Simulation summary

## In$_{2}$RhNiLa$_{6}$ [#2]
DFT (r2SCAN) results
V/N: 32 Å3/atom

## Sc3MgN [Pm]
DFT (r2SCAN) results
V/N: 19 Å3/atom

## GdTlCs$_{2}$F$_{6}$ [#225]
DFT (r2SCAN) results
V/N: 23 Å3/atom

## C3H2AgN3O2 [No. 14]
r2SCAN+rVV10 results
V/N: 11 Å3/atom
measured: volume = 11.56 Å³/atom (120 K, diffraction)

## Y2Cu2Sb [P4/mbm]
DFT (r2SCAN) results
V/N: 21 Å3/atom

## SbS$_{8}$Cl$_{3}$ [#2]
r2SCAN+rVV10 results
V/N: 26 Å3/atom

## SnGaAu$_{3}$ [#12]
DFT (r2SCAN) results
V/N: 20 Å3/atom

## CeGa2 [P6/mmm]
DFT (r2SCAN) results
V/N: 23 Å3/atom

## LaRh3As2 [C2/m]
DFT (r2SCAN) results
V/N: 18 Å3/atom

## KRbCs$_{2}$Br$_{4}$ [#10]
r2SCAN+rVV10 results
V/N: 42 Å3/atom

## SnBi$_{2}$CaO$_{8}$ [#65]
DFT (r2SCAN) results
V/N: 14 Å3/atom

## Ru$_{5}$NiNb$_{4}$ [#12]
DFT (r2SCAN) results
V/N: 15 Å3/atom

## BaWN3 [C2]
DFT (r2SCAN) results
V/N: 18 Å3/atom

## InMg$_{2}$ [#2]
DFT (r2SCAN) results
V/N: 22 Å3/atom

## In$_{2}$Mg$_{2}$Ac [#139]
DFT (r2SCAN) results
V/N: 28 Å3/atom

## Cr$_{3}$MnNa$_{3}$S$_{8}$ [#166]
DFT (r2SCAN) results
V/N: 19 Å3/atom

## CaPt2AlSi [I-4m2]
DFT (r2SCAN) results
V/N: 18 Å3/atom

## Ti8C5O3 [R-3m]
DFT (r2SCAN) results
V/N: 10 Å3/atom

## AlAu$_{5}$Ag$_{4}$ [#123]
DFT (r2SCAN) results
V/N: 17 Å3/atom

## SrCu3S3 [R-3]
DFT (r2SCAN) results
V/N: 19 Å3/atom

## Ag7BiSe6 [R3]
DFT (r2SCAN) results
V/N: 24 Å3/atom

## AlAgSi$_{2}$O$_{6}$ [#15]
DFT (r2SCAN) results
V/N: 13 Å3/atom

## CuSrAsF [#129]
DFT (r2SCAN) results
V/N: 18 Å3/atom

## VPuCsCl$_{6}$ [#149]
r2SCAN+U results
V/N: 35 Å3/atom